Simulation summary

## Cu2Ga2Se3Te [C2], sheared by +1.2% between the [100] and [010] axes
r2SCAN meta-GGA results
remark: without LO-TO splitting
highest zone-center phonon: 239 cm-1

## Ba2CdSe2F2 [P-4m2]
DFT (PBEsol) results
static dielectric constant: 12

## LiH3N3C3O3Cl [R3m]
r2SCAN meta-GGA results
volume: 12 Å³/atom
experiment: volume 11.57 Å³/atom (298 K, diffraction)

## rhombohedral LaGaO3 [R-3c], biaxial ε∥ = +3.6%, (0001) plane
r2SCAN meta-GGA results
lattice constant a: 5.730 Å
lattice constant c: 13.07 Å
density: 6.880 g/cm³
mean distance to the nearest neighbour: 2.109 Å
shortest distance from La to its first shell of neighbours: 2.468 Å
longest distance from La to its first shell of neighbours: 2.468 Å
experiment: unstrained LaGaO3 (perovskite, Pnma): density 7.208 g/cm³ (from unit-cell volume); unstrained LaGaO3 (trigonal, R-3c): a = 5.543, c = 13.437 Å

## Pb6S3SeTe2 [C2/m]
DFT (PBEsol) results
lattice constant a: 14.32 Å
lattice constant b: 4.324 Å
lattice constant c: 12.23 Å
density: 8.109 g/cm³
mean distance to the nearest neighbour: 2.998 Å
β of the conventional cell: 115.2 °

## ZrAgPdAu [Pmmm], keeping the ZrRhPdAu lattice
DFT-LDA results
density of states within about 0.2 eV of the Fermi level: 1.392 states/eV per atom
mean Fermi velocity: 2.242 10⁵ m/s

## Lu4PdPt3P4 [Fmm2]
SevenNet-0 (machine-learned potential) results
volume: 18 Å³/atom

## Nb4N4S3O [P1]
r2SCAN+D3(BJ)-ATM results
volume: 14 Å³/atom

## NbCdI4 [C2/m], keeping the VCdI4 lattice
r2SCAN+D3(BJ) results
remark: doubtful: the cells may be in different spin or electronic states, so their differences needn't come from the stated change; without LO-TO splitting
highest zone-center phonon: 202 cm-1

## K2CaH3F [Immm], biaxial ε∥ = +0.5%, (001) plane
HSE06 hybrid DFT results
longest distance from H to its first shell of neighbours: 2.289 Å
strain normal to the (001) plane: -0.273 %

## Zr2Sn2PtS10 [P-3m1], under an applied pressure of 0.5 GPa
r2SCAN+D3(BJ) results
calculated band gap: 0.8 eV

## Li2CaMgBr4Cl2 [P1]
DFT (PBEsol) results
remark: without LO-TO splitting
highest zone-center phonon: 296 cm-1

## YAgSe2 [C2/m]
MACE-MPA-0 (machine-learned potential) results
bulk modulus: 37 GPa

## W2N [P63/mmc], biaxial ε∥ = +3%, (10-10) plane
HSE06 hybrid DFT results
remark: without LO-TO splitting
highest zone-center phonon: 549 cm-1

## ZnIn3PTe4 [P1]
BEEF-vdW results
volume: 34 Å³/atom

## SeOF2 [P21/m], under an applied pressure of 3 GPa
r2SCAN+D3(BJ) results
lowest optical phonon at the zone centre (negative if imaginary): 83.82 cm⁻¹